First-principles data

DFT (PBEsol) predicts that MgLa2Ge2 (P4/mbm) has an electronic density of states near the Fermi level (within about 0.4 eV) of 0.421 states/eV per atom. DD-PBE0 gives KCaBr₃ (R-3) a calculated maximum bandgap in the neighbourhood of the Fermi energy of 7.468 eV and a calculated energy gap between occupied and unoccupied states of 7.468 eV. DFT (PBEsol) gives a Ti₃Zn₂N(0 0 1) slab (P4₁32) (8.4 Å film) a surface energy per unit area of 2.4 J m⁻². WC gives a vanadium dopant on a Sn site in chalcopyrite ZnSnP₂ (1 in 8) a cell spin magnetic moment of 1 μB and a max. atomic spin moment ms of 1.209 μB. r2SCAN meta-GGA predicts that a neutral La antisite on the Sb site (LaSb) in Na₂LaSbTe₄ (P2/m) (32-atom cell) has a calculated maximum bandgap in the neighbourhood of the Fermi energy of 1.642 eV and a calculated energy gap between occupied and unoccupied states of 1.642 eV. HSE06 hybrid DFT gives a Sr dopant on a Ba site (SrBa) in melilite-type Ba₂CoSi₂O₇ (25% Sr) a calculated maximum bandgap in the neighbourhood of the Fermi energy of 4.556 eV, a calculated energy gap between occupied and unoccupied states of 4.556 eV, a cell spin magnetic moment of 6 μB and a max. atomic spin moment ms of 2.628 μB. DFT (PBEsol) predicts that the (100) surface of GaB2As2Sb (Imm2) (3.5 Å film) has a conduction band minimum below the vacuum level of 3.9 eV. DFT (PBEsol) predicts that Pd8SbP2 (C2/m) has a formation energy from the elements of -0.5 eV per atom. BEEF-vdW predicts that a neutral Ni vacancy (10-fold site) in LaNi6Cu6 (C2/m) (26-atom cell) has an electronic density of states near the Fermi level (within about 0.4 eV) of 0.785 states/eV per atom. r2SCAN meta-GGA gives a neutral Sn antisite on the Ca site (SnCa) (site 2 of 2) in Ca₃LaSn₁₂ (P4/mmm) (32-atom cell) an electronic density of states near the Fermi level (within about 0.4 eV) of 0.434 states/eV per atom. SCAN+rVV10 predicts that a neutral Hf monovacancy (VHf) in Li₂HfTeO₆ (R3) (70-atom cell) has a cell spin magnetic moment of 4 μB and a max. atomic spin moment ms of 0.667 μB. DFT (PBEsol) gives MnCr₂TaO₈ (Cmmm) (remark: not the ground state; without LO-TO splitting) a highest-frequency Γ mode without LO–TO splitting of 810 cm^-1. DFT (PBEsol) predicts that a HfCoPt₂(1 0 0) slab (I4/mmm) (5.8 Å film) has an electronic density of states near the Fermi level (within about 0.2 eV) of 1.085 states/eV per atom, a spin polarization near the Fermi level of -35.28 % and a max. atomic spin moment ms of 1.742 μB. optPBE-vdW predicts that a neutral Si vacancy in Zr6FeSi2 (P31m) (27-atom cell) has an electronic density of states near the Fermi level (within about 0.4 eV) of 1.107 states/eV per atom. optB88-vdW gives a Ti₃Ir₂Ge₃(10-10) slab (P-62m) (12.2 Å film) (remark: doubtful: it includes the strain energy of another functional's geometry) a surface energy per unit area of 2.1 J m⁻². r2SCAN meta-GGA predicts that a neutral Al monovacancy (VAl) in NaAlP₂S₆ (Fdd2) (40-atom cell) has an average nearest-neighbor outward relaxation at the defect site of 0.019 Å and a max. displacement of host atoms of 0.780 Å. r2SCAN meta-GGA gives a Ti₅Ru₆Sb(0 0 1) slab (Immm) (6.5 Å film) a surface energy per unit area of 2.9 J m⁻². DFT (PBEsol) predicts that a Re dopant on a Mg site (ReMg) in calcium titanate-type MgAl₂O₄ (1 in 6) has a calculated maximum bandgap in the neighbourhood of the Fermi energy of 2.870 eV and a calculated energy gap between occupied and unoccupied states of 0.333 eV. SevenNet-l3i5 (machine-learned potential) gives a neutral Sr-on-Ba antisite in BaSr2Ca4 (P3m1) (28-atom cell, from the pure elements) an E_f of 0.0 eV. r²SCAN+D3(BJ)-ATM predicts that a Ti dopant on a vanadium site (Ti_V) in NaVO₂F₂ (P2₁) (1 in 4) has a cell spin magnetic moment of 1 μB and a max. atomic spin moment ms of 0.789 μB. r²SCAN+rVV10 predicts that a neutral Ni monovacancy (VNi) (12-fold site) in Ni₅Si₂ (Cccm) (28-atom cell, Si-rich) has an E_f of 0.6 eV. r²SCAN+D3(BJ) predicts that ZrSe₃ (P2₁/m) has a V/N of 24 Å^3/atom. When it is measured, the volume is 23.89 Å³/atom (diffraction). MS1 gives a neutral Cu vacancy (next to 10 Cu and 2 Si) in Cu7Si (Fm-3m) (32-atom cell, Si-rich) (remark: doubtful: it includes the strain energy of another functional's geometry) an E_f of 1.1 eV. DFT (PBEsol) gives a Sb dopant on a Mo site (SbMo) in tetragonal BaMoO₄ (1 in 8) a cell spin magnetic moment of 1 μB and a max. atomic spin moment ms of 0.157 μB.